Simulation summary

Cl6Fr2KLu (Fm-3m) by r2SCAN+rVV10 => theoretical smallest direct gap 5.74 eV, theoretical energy gap including spin-orbit interaction 5.72 eV, theoretical E_g^dir (with SOC) 5.72 eV
Al2O5Sr2 (Ima2) by GW (G0W0 from r2SCAN) => theoretical smallest direct gap 5.55 eV, renormalisation factor Z at the valence-band maximum 0.79, Z(CBM) 0.85, theoretical energy gap including spin-orbit interaction 5.55 eV, theoretical E_g^dir (with SOC) 5.55 eV
NbO4Ti (Cm) by r2SCAN+U => theoretical smallest direct gap 0.25 eV
Br7Pb3Tl (C2/m) by HSE => theoretical smallest direct gap 3.53 eV, theoretical energy gap including spin-orbit interaction 2.85 eV, theoretical E_g^dir (with SOC) 2.93 eV
LaN2OTa (P1) by HSE => theoretical smallest direct gap 2.27 eV, theoretical energy gap including spin-orbit interaction 2.24 eV, theoretical E_g^dir (with SOC) 2.24 eV; vs lab value: LaN2OTa (alloy, C2/m): band gap 1.9 eV (optical measurement); LaN2OTa (alloy, Imma): band gap 2.0 eV (optical measurement)
F6FrInMg (Imma) by r²SCAN => theoretical smallest direct gap 5.51 eV, theoretical energy gap including spin-orbit interaction 5.45 eV, theoretical E_g^dir (with SOC) 5.52 eV
KHg(CN)2Cl·H2O (Pnma) by r2SCAN+rVV10 => theoretical smallest direct gap 3.48 eV, theoretical energy gap including spin-orbit interaction 3.24 eV
C7H6BNO2 (P2_1/c) by HSE => theoretical smallest direct gap 4.61 eV, theoretical energy gap including spin-orbit interaction 4.38 eV
FeSe2 (Pa-3) by HSE => theoretical smallest direct gap 1.58 eV, theoretical energy gap including spin-orbit interaction 1.57 eV; vs lab value: FeSe2 (orthorhombic, Pnnm): band gap 1.0 eV
CsHfNaSe3 (Cmcm) by r2SCAN+rVV10 => theoretical smallest direct gap 1.98 eV, theoretical energy gap including spin-orbit interaction 1.94 eV
C2NaO6Pu (Pmc2_1) by HSE => theoretical smallest direct gap 3.56 eV
Rb2NaTlCl4 (P2/m) by HSE => theoretical smallest direct gap 4.83 eV, theoretical energy gap including spin-orbit interaction 4.51 eV, theoretical E_g^dir (with SOC) 4.65 eV
BrHIRb3 (C2/m) by HSE => theoretical smallest direct gap 3.95 eV, theoretical energy gap including spin-orbit interaction 3.51 eV, theoretical E_g^dir (with SOC) 3.95 eV
Li2MgSiSe4 (Pmn21) by HSE => theoretical smallest direct gap 3.48 eV, theoretical energy gap including spin-orbit interaction 3.47 eV
Bi3FO4 (R-3m) by HSE => theoretical smallest direct gap 3.35 eV, theoretical energy gap including spin-orbit interaction 3.12 eV, theoretical E_g^dir (with SOC) 3.14 eV
AgF6NaRb (C2) by HSE => theoretical smallest direct gap 2.24 eV
Cl4In2Pb (Pbam) by HSE => theoretical smallest direct gap 2.89 eV, theoretical energy gap including spin-orbit interaction 2.59 eV, theoretical E_g^dir (with SOC) 2.76 eV
O7Si2Y2 (Pnma) by HSE => theoretical smallest direct gap 7.02 eV, theoretical energy gap including spin-orbit interaction 7.02 eV
Cl4F2TaTl2 (C2/m) by HSE => theoretical smallest direct gap 2.16 eV
CrGeO5Y (Pbam) by HSE => theoretical smallest direct gap 4.84 eV
Sr3V2O8 (R-3m) by HSE => theoretical smallest direct gap 5.47 eV, theoretical energy gap including spin-orbit interaction 5.28 eV; vs lab value: optical gap 3.75 eV (powder, diffuse reflectance edge), band gap 3.45 eV (powder, 295 K, UV-visible diffuse reflectance)
C4H26B14N4O26 (P-1) by HSE => theoretical smallest direct gap 7.65 eV, theoretical energy gap including spin-orbit interaction 7.62 eV
O8P2SrZr (P-3m1) by HSE => theoretical smallest direct gap 5.53 eV, theoretical energy gap including spin-orbit interaction 5.42 eV
AgCl3CsNa (P2_1/m) by HSE => theoretical smallest direct gap 4.16 eV, theoretical energy gap including spin-orbit interaction 4.12 eV